K4CdP2 [R-3m] (at the lattice parameters of K4ZnP2) was studied in PBE, where its computed electronic band gap equals 0.94 eV.
In experiments on CsGaS2 (C2/c), the volume is 30.83 Å³/atom (diffraction). CsGaS2-mC16 was studied in PBE+D4, where its volume per atom equals 31.4 Å3/atom.
In experiments on TaAl3 (I4/mmm) at ambient pressure, the volume is 15.75 Å³/atom (293 K, diffraction). Within PBEsol, D022 TaAl3 (at 4 GPa) is found to have a volume per atom of 15.1 Å3/atom.
Within LDA, As4SeO [Pc] (at 1 GPa) is found to have a near-Fermi-level density of states (DOS, window half-width ≈ 0.4 eV) of 0.311 states/eV per atom.